DFT results

When GeSi5N8 (space group R-3m) (at 9 GPa) is calculated with HSE06@PBE, the calculated band gap is 3.85 eV.

We ran rigid-ion Morse (force field) on rhombohedral BaTiO3 (space group R3m) (+0.8% biaxial strain in the (10-10) plane) (remark: without LO-TO splitting) and found that its highest zone-center phonon frequency is 643 cm-1. When unstrained BaTiO3 (R3m) is measured, the highest zone-centre phonon is 522 cm⁻¹ (single crystal, Raman scattering).